At the r2SCAN level, RuCo4Ni5 (P3m1) shows a volume of 11.0 Å³ per atom.

At the MACE-MPA-0 (machine-learned potential) level, In3GaP3Sb (Amm2) shows a volume of 27.2 Å³ per atom.

At the HSE06 level, lead carbonate (Pmmn) shows a calculated band gap of 4.84 eV. In the lab, PbCO3 (Pnma) shows a band gap of 4.4 eV.

At the SOGGA level, BeCdSe2 (I-42d) shows an elastic Debye temperature of 275.7 K.

At the r2SCAN level, CoNiAl3 (Imm2) (+0.5% biaxial strain in the (100) plane) shows a density of states within about 0.2 eV of the Fermi level of 0.587 states/eV per atom, an energy relative to the unstrained cell of 0.516 meV/atom and a mean in-plane stress, positive in tension of 1.416 GPa.

According to SevenNet-l3i5 (machine-learned potential), Li4Ag (I4/m) has an energy of formation of -0.13 eV per atom.

According to BLYP, WCo3Si4 (R3) has a volume of 12.9 Å³ per atom.

At the HSE06+BSE level, CaHF (P4222) shows a median energy of the optical transitions of 7.175 eV.

According to SevenNet-l3i5 (machine-learned potential), NiAl2Se4 (C2/m) (remark: not the ground state) has a volume of 19.2 Å³ per atom.

According to r2SCAN, Cs3SF (Pm-3m) (constrained to the Rb3SF lattice) has an onset of strong absorption (10 per μm) of 3.483 eV, a reflectance at 589 nm of 12.29 %, a refractive index at 589 nm of 2.080, an extinction coefficient at 589 nm of 0.000, a refractive index at 193 nm of 1.467 and an extinction coefficient at 193 nm of 0.582.

At the LDA level, CO2 (R-3c) (at 1 GPa) shows a volume of 11.5 Å³ per atom. In experiments on CO2 (Pa-3) at ambient pressure, the volume is 14.82 Å³/atom (150 K, diffraction).

According to PBEsol, BaMgAgGa (R3m) (+3.6% strain along the [0001] axis, no transverse cell relaxation) (remark: doubtful) has an energy relative to the unstrained cell of 5.290 meV/atom.

At the rev-vdW-DF2 level, TiNb3S8 (P-3m1) shows an energy of formation of -1.26 eV per atom.

According to r2SCAN, Rb2K2CdBi2 (R-3m) ((10-10) in-plane biaxial strain of -1%) has a lattice constant c of 29.80 Å, a density of 3.798 g/cm³, a mean distance to the nearest neighbour of 3.266 Å, a shortest distance from Cd to its first shell of neighbours of 2.734 Å, a longest distance from Cd to its first shell of neighbours of 2.734 Å and a strain normal to the (10-10) plane of 0.550 %.

According to SCAN+rVV10, Ti2Cr2CN3 (Cmm2) has a net moment of 0.00 μB per atom.

According to r2SCAN, TaPd (P4/nmm) (-2% [100] uniaxial strain) has a lattice constant c of 6.101 Å, a density of 14.55 g/cm³, a mean distance to the nearest neighbour of 2.694 Å, a shortest distance from Ta to its first shell of neighbours of 2.694 Å, a longest distance from Ta to its first shell of neighbours of 3.333 Å and a mean transverse strain of 0.863 %.

At the optB88-vdW level, YGe (F-43m) shows a density of states within about 0.2 eV of the Fermi level of 1.758 states/eV per atom, a mean Fermi velocity of 2.017 10⁵ m/s and an energy relative to the Cmcm structure of 942.0 meV/atom.

At the HSE06 level, Zr4HfCrN6 (C2/m) shows a net moment of 0.15 μB per atom.

At the HSE06 level, NaAlSe2 (I4/mcm) shows a calculated band gap of 3.33 eV.

At the MACE-MPA-0 (machine-learned potential) level, CoPtNiSi6 (P3m1) shows a volume of 14.2 Å³ per atom.

According to PBEsol, ordered InP0.5As0.5 (P3m1) (remark: without LO-TO splitting) has a top optical phonon of 319 cm⁻¹.

According to optB88-vdW, ScGa2YN4 (Pmm2) (remark: doubtful: it includes the strain energy of another functional's geometry) has an energy of formation of -1.22 eV per atom.

According to HSE06, Hg7Cu (Cmmm) has a volume of 22.9 Å³ per atom.

At the PBEsol level, Ag2PtCu4Al3 (P3m1) shows a calculated band gap of 0.00 eV.